Computed values

* NbHfP$_{2}$ (R3m): MACE-MPA-0 (machine-learned potential) cell volume per atom 17 Å^3/atom
* RhAl5 (P4/mmm): LDA cell volume per atom 15 Å^3/atom
* ordered Mg$_{0.4}$Zn$_{0.6}$Te (I$\bar{4}$m2), uniaxial [110] strain of -0.75%: PBEsol cell volume per atom 30 Å^3/atom
* TiCr2Mn (F-43m): PBEsol cell volume per atom 12 Å^3/atom
* SnIn$_{2}$HgI$_{4}$ (C2/m): r²SCAN cell volume per atom 39 Å^3/atom
* Sn$_{2}$Mg$_{2}$Sr (I4/mmm), uniaxial [110] strain of +2.4%: PBEsol cell volume per atom 28 Å^3/atom
* InAl2BP4 (R3m), at 4 GPa: PBEsol+D3 cell volume per atom 19 Å^3/atom
* cinnabar (mercury sulfide), uniaxial [0001] strain of +0.75%: rev-vdW-DF2 cell volume per atom 24 Å^3/atom [experiment: unstrained HgS (P3221): volume 23.55 Å³/atom (diffraction)]